Na6O7Si2 (space group C2/m) by HSE06 => computed E_g^dir 4.158 eV
WSe3 (space group P4/mbm) by r2SCAN (remark: doubtful: it includes the strain energy of another functional's geometry) => E_f -0.07 eV/atom
Fe2Si (space group P-3m1), -0.8% uniaxial strain along [0001] by SevenNet-l3i5 (machine-learned potential) => strain energy 0.690 meV atom⁻¹, axial stress under uniaxial loading (tensile positive) -2.616 GPa
S3Se5W4 (space group Pm) by PET-MAD-S 1.6+D3(BJ) (machine-learned potential) => volume per atom 19.7 Å³/atom
Ta3W2 (space group I4/mmm) by r2SCAN => volume per atom 17.0 Å³/atom
CdS3TeZn3 (space group R3m) by HSEsol => computed E_g^dir 1.888 eV
AgAlInLiS4 (space group I-4) by r2SCAN => computed band-gap energy 2.31 eV
NbW2CN2 (space group Amm2), -1% uniaxial strain along [100] by r2SCAN => volume per atom 10.4 Å³/atom
diamond cubic Si (space group Fd-3m) by AM05 => computed band-gap energy 0.50 eV; vs experiment: band gap 1.1 eV (diamond cubic)
PTa2 (space group Pnma) by AM05 => density of states N(E) averaged over approximately E_F ± 0.4 eV 0.553 states/eV per atom
GeSb2Te4 (space group R-3m), +3% (0001) biaxial strain by r2SCAN => strain perpendicular to the (0001) plane -3.982 %
MnBAsO (space group Pmc21), at 6 GPa by PBEsol+U => total magnetic moment per atom 0.00 Bohr magnetons per atom
Hg3N4W (space group I-42m), under uniaxial strain of +2% in the [001] direction by r2SCAN (remark: doubtful: a label or description may not fit the structure that was computed) => longest N bond length in the first coordination shell 1.882 Å
Mg3AlSn4 (space group Pmmm) by r2SCAN => density ρ 5.180 g/cm3, ⟨d_NN⟩ 3.120 Å, cell length a 4.232 Å, unit cell dimension b 4.585 Å, c-axis lattice parameter 9.495 Å, mean distance between the aluminum site and the 12 closest atoms 3.185 Å
NiRh2 (space group P-3m1) by PBEsol+SOC => total magnetic moment per atom 0.18 Bohr magnetons per atom
RbPbAs (space group P63mc) by HSE06 => electron effective mass m* 0.24 m₀
Ir5Sn2 (space group P4/mmm) by r2SCAN => E_f 0.20 eV/atom
Hg3CdS4 (space group P-43m), on the lattice of Pb3CdS4 by r2SCAN => R(589 nm) 32.34 %, RI at 589 nm 3.221, 589 nm extinction coefficient 1.107, RI at 193 nm 1.858, 193 nm extinction coefficient 1.217
Ag2Sb2MnSe6 (space group C2/c) by MACE-MPA-0 (machine-learned potential) => volume per atom 24.9 Å³/atom
CeFe2Mg3 (space group P6/mmm) by r2SCAN+SOC (remark: doubtful) => total magnetic moment per atom 0.00 Bohr magnetons per atom
CaF6W (space group Fm-3m) by PBEsol (remark: doubtful: two programs disagree under PBEsol) => volume per atom 18.6 Å³/atom
C3CrTiW (space group P-6m2), P-6m2 atomic arrangement with 0% mixed pairs by PBEsol => E_f -0.14 eV/atom
BrCa4IP2 (space group R-3m) by PBEsol => softest optical mode frequency at q = 0 (negative if unstable) 51.44 cm⁻¹
VNb2CN2 (space group P-3m1) by LDA => volume per atom 10.0 Å³/atom